How well do first-principles methods describe CsEuBr3 (Pnma)?

Volume: calculated: r²SCAN+rVV10 39.08 Å³/atom | lab: 40.32 Å³/atom (299 K, diffraction)
Band gap: calculated: hybrid DFT (HSE06) 3.32 eV; r²SCAN+rVV10 1.34 eV | lab: 2.9 eV (optical gap, powder, diffuse reflectance)